First-principles data

Compound  Symmetry  Case  Method  Remark  EA [eV]  experimental value
zinc-blende indium monophosphide  F-43m  (110) facet, 6.3 Å thick film  DFT (PBE)  -  4.51  electron affinity = 4.4 eV ((110) face, derived from the photoelectric threshold)
CdBiS<sub>2</sub>Br  C2/m  (110) facet, 7.8 Å thick film  DFT-LDA  -  4.52  -
ordered In<sub>0.4</sub>Al<sub>0.6</sub>As  R3m  (11-20) facet, 4.1 Å thick film  DFT (PBEsol)  -  3.72  -
GeSSe  P3m1  sheet, 1 layer  r²SCAN+D3(BJ)  doubtful  5.87  -
GaAlP2  P3m1  (11-20) surface, 5.8 Å film  PBE+D3(BJ)  -  4.48  -
GeP  -  sheet  HSE06@PBE  -  3.69  -
Al2AsBi  P3m1  (11-20) surface, 8.6 Å film  PBE+D3  -  3.68  -
aluminium trichloride  C2/m  2D sheet, 2L  PBE0@PBE  -  1.64  -
ZrSSe  C2/m  2D sheet, 2L  r²SCAN+D3(BJ)  -  5.30  -
orthorhombic LaScO3  Pnma  (001) surface, 5.6 Å film  DFT (PBE)  -  2.07  -
trigonal tellurium  -  (0001) facet, 6.0 Å thick film  HSE06 hybrid DFT  -  4.71  Te (P3121): electron affinity = 4.6 eV
scheelite-type hafnium germanate  -  (001) facet, 7.9 Å thick film  revPBE  -  3.81  -